Compound, Space group, Case, measured, Method, Remark, Result
WMo6, Fmmm, -, -, PET-OMat-S (machine-learned potential), -, wavenumber of the lowest-lying optical phonon at the Brillouin zone centre (negative if imaginary) 60.09 cm⁻¹
Co3ZnF8, P2/m, -, -, WC, -, net spin moment 0.75 μB/atom
hexagonal HfB2, -, +1.6% [0001] uniaxial strain, unstrained HfB2 (P6/mmm): volume = 9.90 Å³/atom (diffraction), r2SCAN, -, mean atomic volume 10.0 Å3/atom
Ruddlesden-Popper Ba2SnO4, I4/mmm, +3% biaxial strain in the (001) plane, -, RPBE, -, strain energy per atom 15.10 meV atom⁻¹; mean in-plane stress (negative in compression) 4.324 GPa
LuIn3, Pm-3m, -, volume = 23.59 Å³/atom (diffraction), PBE, -, mean atomic volume 24.4 Å3/atom
B2NP, P3m1, -, -, GFN1-xTB (tight binding), -, N(E) within ~0.2 eV of E_F 0.125 states/eV per atom
IrCu2, P-3m1, (0001) plane strained biaxially by -3%, -, SCAN, doubtful, Fermi-surface average of v_F 5.153 10⁵ m/s
HfTiO4, Pmc21, -0.75% biaxial strain in the (100) plane, "HfTiO4 (orthorhombic, Pbcn): refractive index = 2.2 (film, at 550 nm, annealed, XPS Hf:Ti 0.38:0.62)", r2SCAN+D3(BJ)-ATM, -, mean clamped-ion dielectric constant 3.457; long-wavelength index of refraction (isotropic average) 1.859
rock-salt TaC, Fm-3m, at 10 GPa, TaC (Fm-3m) at ambient pressure: volume = 11.04 Å³/atom (diffraction), PBE, -, mean atomic volume 10.9 Å3/atom
Ca3SO6, P21/m, -, -, rev-vdW-DF2, -, directional harmonic mean hole mass ⟨1/m_h*⟩⁻¹ 1.264 m0
Hf2Cr3CN4, R-3m, -, -, SevenNet-l3i5 (machine-learned potential), -, VRH shear modulus G 98.73 GPa; Hill-averaged Young's modulus 265.6 GPa; elastic tensor component C11 415.8 GPa; elastic tensor component C12 253.8 GPa; elastic tensor component C13 200.3 GPa; elastic tensor component C33 427.8 GPa
ScInSi2O7, C2, -, -, SevenNet-l3i5 (machine-learned potential), -, wavenumber of the lowest-lying optical phonon at the Brillouin zone centre (negative if imaginary) 120.6 cm⁻¹
Mn3InC, Pm-3m, -, -, PBEsol, -, net spin moment 0.88 μB/atom
CdSn4S2Te3, I4mm, at a pressure of 1 GPa, -, PBEsol, -, mean atomic volume 27.0 Å3/atom
Cd5SSe4, R-3m, -, -, PBE, -, E_f -0.49 eV per atom
TaMoS4, P-6m2, -, -, PBE, doubtful: it includes the strain energy of another functional's geometry, E_f -1.02 eV per atom
CdZnO2, Cm, under +1.12% shear between [010] and [100], -, PBEsol, -, strain energy per atom 0.058 meV atom⁻¹; shear stress 0.248 GPa
PdS2, I41/amd, -, -, r2SCAN, -, N(E) within ~0.2 eV of E_F 0.613 states/eV per atom
Pb2ZrTiO6, Pmm2, (010) plane strained biaxially by +0.5%, -, r2SCAN, -, calculated band gap E_g 2.71 eV
B1 TiC, -, -, -, PW91, -, DOS at the Fermi level 0.148 states/eV per atom
zincblende CdSe, F-43m, -, "CdSe (F-43m): Young's modulus = 53 GPa (film, on GaSb (211)B substrate, nanoindentation); CdSe (P63mc): shear modulus = 15.3 GPa", PET-OMat-S (machine-learned potential), -, VRH shear modulus G 15.58 GPa; Hill-averaged Young's modulus 41.87 GPa; elastic tensor component C11 56.81 GPa; elastic tensor component C12 38.42 GPa; elastic tensor component C44 22.18 GPa
MoNi2Al, Fm-3m, -, -, PBEsol, -, elastic tensor component C44 109.1 GPa; Poisson's ratio (Voigt–Reuss–Hill average) 0.397
Li2AgF3, P-3m1, -, -, PBEsol, -, E_f -2.26 eV per atom
Hf3NbO8, P-4m2, -, -, r2SCAN, -, E_f -3.55 eV per atom
SiSn, P-3m1, -, -, GFN1-xTB (tight binding), -, mean atomic volume 26.4 Å3/atom
K2NaAlF6, Fm-3m, -, volume = 13.36 Å³/atom (diffraction), PBEsol, -, mean atomic volume 13.4 Å3/atom
WMoN2, Pmm2, -1.5% uniaxial strain along [001], -, r2SCAN, -, N(E) within ~0.2 eV of E_F 0.512 states/eV per atom; Fermi-surface average of v_F 5.608 10⁵ m/s
rutile TiO2, -, -, "formation enthalpy = -945 kJ/mol (rutile, 298.15 K)", PBEsol, -, E_f -3.14 eV per atom
RuCuAl, F-43m, -, -, RPBE, without LO-TO splitting, highest phonon wavenumber at q = 0 (without LO–TO splitting) 271 cm⁻¹
BiSb3Se3Te3, -, sheet, -, rSCAN, -, conduction-band effective mass 0.12 m0
Ag3AuCu2Sn2, Pm, +3% biaxial strain in the (010) plane, -, revPBE, -, N(E) within ~0.2 eV of E_F 0.264 states/eV per atom
α-quartz-type CO2, -, at a pressure of 9 GPa, "CO2 (Pa-3) at ambient pressure: volume = 14.82 Å³/atom (150 K, diffraction)", optB88-vdW, -, mean atomic volume 7.0 Å3/atom